Bi1 Ge2 Sb1 Se5 (space group #156), 2D form, 1L nanosheet / r²SCAN+rVV10 / computed band gap Eg: 0.83 eV
matlockite-type BiOCl / r²SCAN+D4 / computed band gap Eg: 3.04 eV; vs expt.: band gap = 3.23 eV (powder, diffuse reflectance)
Al-Ir compound AlIr (space group #166), neutral H_i, supercell size: 32 atoms / LAK / electronic DOS in a window of about ±0.4 eV centered on the Fermi energy: 0.456 states/eV per atom
ordered Al0.5Ga0.5P (space group #156) / PBE / volume per atom: 20.9 Å^3/atom
PtNiSi2 (platinum nickel silicide) (space group #26) / PBE (remark: doubtful: it includes the strain energy of another functional's geometry) / ΔEf: -0.56 eV atom⁻¹
W2GeSi3 (space group Amm2), (010) surface, 9.1 Å film / PBEsol (remark: doubtful) / electronic DOS in a window of about ±0.2 eV centered on the Fermi energy: 0.487 states/eV per atom
InGaS3 (indium gallium sulfide) (space group #155) / HSE06@PBE (remark: doubtful) / computed widest band gap in the vicinity of the Fermi level: 1.452 eV / computed energy separation between the highest filled and lowest empty states: 1.452 eV; vs expt.: InGaS3 (P61): band gap = 2.73 eV (imaging spectroscopic ellipsometry)
Hf1 S2 Se2 Sn1 (space group #156), neutral v_S (next to 3 Hf), 24-atom cell, chemical potentials of the pure elements / r2SCAN (remark: doubtful: it includes the strain energy of another functional's geometry) / formation enthalpy: 4.41 eV